When NaSe (space group R3m) is calculated with hybrid DFT (HSE06), the volume is 26.0 Å³ per atom.
When Ba2SrB2O6 (space group R-3m, no. 166) is calculated with AM05, the volume is 14.9 Å³ per atom.
We ran DFT (r2SCAN) on MgAuGaSe3 (space group Cm, no. 8) and found that its volume is 25.2 Å³ per atom.
We ran PET-OMat-S (machine-learned potential) on Cu2B2S3Se (space group C2) (+1% biaxial strain in the (001) plane) and found that its volume is 15.1 Å³ per atom.
When MoAl (space group Fd-3m, no. 227) is calculated with DFT (r2SCAN), the volume is 14.9 Å³ per atom.
When Al5N2P3 (space group Imm2, no. 44) is calculated with WC, the volume is 15.9 Å³ per atom.
When CoCN2 (space group P63/mmc, no. 194) is calculated with DFT (r2SCAN), the volume is 8.8 Å³ per atom.
When YAu2Si2 (space group I4/mmm) is calculated with DFT (LDA), the volume is 17.6 Å³ per atom.
When Zr2Cd (space group I4/mmm, no. 139) is calculated with DFT-PBEsol, the volume is 21.3 Å³ per atom.
When Zr2P2O (space group C2/m) (-1% biaxial strain in the (100) plane) is calculated with r2SCAN+SOC, the volume is 18.7 Å³ per atom.
When MnAu4 (space group C2/m, no. 12) is calculated with HISS (remark: not the ground state), the volume is 17.4 Å³ per atom.
When InGaSSe (space group R3m, no. 160) is calculated with vdW-DF3-opt1, the volume is 24.9 Å³ per atom.
When MgAl (space group P4/mmm, no. 123) is calculated with DFT-PBEsol, the volume is 18.9 Å³ per atom.
When Zr2TiHfN4 (space group P3m1) is calculated with DFT (r2SCAN), the volume is 11.3 Å³ per atom.
We ran vdW-DF-cx on MoPt2 (space group Immm, no. 71) and found that its volume is 15.0 Å³ per atom. As measured, it has a volume of 14.77 Å³/atom (diffraction).
When CaZrIr2 (space group P4/mmm, no. 123) (-3% equibiaxial strain in (001)) is calculated with SOGGA, the volume is 17.7 Å³ per atom.
We ran SevenNet-l3i5 (machine-learned potential) on ferroelectric orthorhombic HfO2 and found that its volume is 11.3 Å³ per atom. In the lab, HfO2 (P21/c) shows a volume of 11.53 Å³/atom (diffraction).
When GaAlP2 (space group Pmm2) is calculated with DFT (r2SCAN), the volume is 20.4 Å³ per atom.
When TiNiPd2 (space group P4/mmm, no. 123) (at 3 gigapascals) is calculated with DFT-PBEsol, the volume is 13.3 Å³ per atom.
When CdHg2ZnTe4 (space group P3m1, no. 156) is calculated with DFT (r2SCAN), the volume is 33.7 Å³ per atom.
When Cd4ZnSTe4 (space group R3m, no. 160) is calculated with DFT (LDA), the volume is 30.4 Å³ per atom.
When Hf4SeS (space group Amm2, no. 38) is calculated with DFT (r2SCAN), the volume is 20.1 Å³ per atom.
We ran MACE-MPA-0 (machine-learned potential) on C54 TiSi2 (space group Fddd) (+2.4% uniaxial strain along [100]) and found that its volume is 14.2 Å³ per atom. When unstrained TiSi2 (Fddd) is measured, the volume is 14.14 Å³/atom (diffraction).
When Li2Ga (space group Cmcm, no. 63) (+2% uniaxial strain parallel to [010]) is calculated with DFT-PBEsol, the volume is 15.1 Å³ per atom. Experiment gives unstrained Li2Ga (Cmcm) a volume of 15.83 Å³/atom (diffraction).